Simulation summary

## rhombohedral HfTeHI (R3m), applied [1-100]–[0001] shear of +2.25%
DFT (r2SCAN) results
calculated band gap: 1.68 eV

## monoclinic K2PdCu2Cl8 (C2/m)
hybrid DFT (HSE06) results
largest spin moment on one atom: 0.651 μB

## rhombohedral Ti3VMoN5 (R3m)
MACE-MPA-0 (machine-learned potential) results
formation energy: -1.31 eV per atom

## trigonal K2TiN2 (P-3m1), (0001) biaxial strain, ε = +2.4%
PET-OMat-S (machine-learned potential) results
volume: 19.9 Å³ per atom

## orthorhombic La3Pd4Pb4 (Immm)
optB88-vdW results
density of states within about 0.4 eV of the Fermi level: 0.624 states/eV per atom

## hexagonal Fe6In2SnSb (P-6m2), FM
DFT-PBEsol results
formation energy: 0.18 eV per atom

## hexagonal Zr3IrCoNiAl3 (P-6)
DFT-PBEsol results
volume: 16.0 Å³ per atom

## V3MoC4 (P4/mmm)
GFN1-xTB (tight binding) results
remark: without LO-TO splitting
highest zone-center phonon frequency: 651 cm⁻¹

## monoclinic Mg3SnSi2O8 (C2/m)
SevenNet-l3i5 (machine-learned potential) results
shear modulus (Hill average): 39.95 GPa
Young's modulus (Hill average): 102.0 GPa
Poisson's ratio (Hill average): 0.276
longitudinal speed of sound in a polycrystal: 6.022 km/s
transverse speed of sound in a polycrystal: 3.349 km/s
elastic Debye temperature: 478.3 K

## rhombohedral Zn2SnSiO6 (R3)
SevenNet-0 (machine-learned potential) results
lowest optical phonon at the zone centre (negative if imaginary): 104.1 cm⁻¹

## orthorhombic yttrium orthoferrite (YFeO3) (Imma)
DFT-PBEsol results
remark: doubtful
energy relative to the R-3c structure: 0.15 meV/atom

## C30H12O4 (P-1)
PBE0 results
calculated smallest direct gap: 2.606 eV
measured: C30H12O4 (P-1): optical gap = 2.2 eV (film, UV-vis absorption onset)

## tetragonal PICl6 (P-42_1m), pressurized to 2 GPa
rev-vdW-DF2 results
volume: 26.5 Å³ per atom

## triclinic CdMgZn3O5 (P1)
HLE16 results
calculated smallest direct gap: 2.831 eV

## IrBiSe (P213), +1.6% uniaxial strain along [111]
hybrid DFT (HSE06) results
calculated smallest direct gap: 1.608 eV
energy relative to the unstrained cell: 2.933 meV/atom
uniaxial stress, positive in tension: 2.892 GPa

## orthorhombic MnSn2TaO8 (Immm)
HSE12 results
net magnetic moment: 0.33 μB per atom